Calculations on cadmium indium bismuth telluride (CdInBiTe) (#65) with r2SCAN+rVV10 yield an average volume per atom of 38.3 Å³/atom.
Calculations on Ca3AsP (#62) with r2SCAN meta-GGA yield an average volume per atom of 26.1 Å³/atom.
Calculations on iron tungsten nitride (FeWN2) (#194) with r2SCAN meta-GGA yield an average volume per atom of 9.8 Å³/atom.
Calculations on lithium niobium oxide (Li2Nb3O3) (#8) with r2SCAN meta-GGA yield an average volume per atom of 11.1 Å³/atom.
With r2SCAN meta-GGA, we obtain for yttrium gold oxide (YAu3O6) (#10) an average volume per atom of 14.3 Å³/atom.
With rev-vdW-DF2, we obtain for Mg3Sb2S (#187) an average volume per atom of 28.8 Å³/atom.
Calculations on Ba6RuNb9O30 (Cmm2) with r2SCAN meta-GGA yield an average volume per atom of 13.9 Å³/atom.
Calculations on the Fe-Co-Al compound FeCoAl4 (#123) with DFT (PBEsol) yield an average volume per atom of 12.5 Å³/atom.
Calculations on LaHfSbO5 (#14) with r2SCAN+rVV10 yield an average volume per atom of 13.7 Å³/atom.
With r2SCAN+U, we obtain for aluminum vanadium oxide (AlV2O4) (#12) an average volume per atom of 10.1 Å³/atom. As measured, AlV2O4 (Fd-3m) has a volume of 9.82 Å³/atom (diffraction).
With r2SCAN+rVV10, we obtain for thorium telluride (ThTe2) (#71) an average volume per atom of 32.1 Å³/atom.
Calculations on yttrium tantalum oxide (Y2TaO5) (#84) with r2SCAN meta-GGA yield an average volume per atom of 13.7 Å³/atom.